We ran DFT-r2SCAN on Ni2ZnGa (space group Fm-3m) and found that its energy of formation is -0.33 eV/atom. We ran DFT-PBEsol on Ba$_2$Sc$_8$Ir$_5$Cu$_3$ (space group I4/mmm) and found that its energy of formation is -0.62 eV/atom. We ran PET-MAD corrected by r²SCAN, by classical dynamics on Ag$_9$Sb$_8$O$_{24}$ (space group Pm) (element: Ag, temperature: 600, vacancies: 0) and found that its log tracer diffusion coefficient of Ag (or its upper limit) at 600 K in the perfect crystal is -5.30 log₁₀ of cm²/s and its activation energy of Ag's diffusion in the perfect crystal, in dynamics under a potential corrected by DFT is 0.07 eV. We ran DFT-r2SCAN on LiFe$_2$Ir$_4$Ga (space group P4/mmm) and found that its energy of formation is -0.31 eV/atom. When Rb$_2$Mg$_3$Mo$_6$O$_{16}$ (space group P$\bar{3}$m1) is calculated with DFT-r2SCAN, the mean surface energy of the equilibrium shape is 0.64 J/m², the share of the equilibrium shape on its main form of face is 64 %, the flatness of the equilibrium shape is 3.63, the elongation of the equilibrium shape is 1 and the formation energy of a 5 nm particle is -2.212 eV per atom. We ran DFT-r2SCAN on NiPd$_3$Be$_4$ (space group P4/mmm) and found that its bulk modulus is 189 GPa. We ran DFT-PBEsol on Y$_3$Ni$_2$RhSb$_3$ (space group Imm2) and found that its net moment is 0.00 μB/atom. We ran r²SCAN+rVV10 on K6MnSb5S12 (space group C2) and found that its volume is 28.4 Å³/atom. When GeSiS$_3$ (space group P1) is calculated with DFT-r2SCAN, the calculated band gap is 1.99 eV. We ran DFT-r2SCAN on SmCuO2 (space group R-3m) and found that its volume is 16.5 Å³/atom. In experiments on it, the volume is 16.51 Å³/atom (diffraction). When KTl$_3$In$_4$Te$_8$ (space group P422) is calculated with r²SCAN+rVV10, the shear modulus is 16 GPa and the Young's modulus is 39 GPa. When Li$_2$CdSnS$_4$ (space group C2/m) is calculated with HSE06+D3, the energy of formation is -0.94 eV/atom.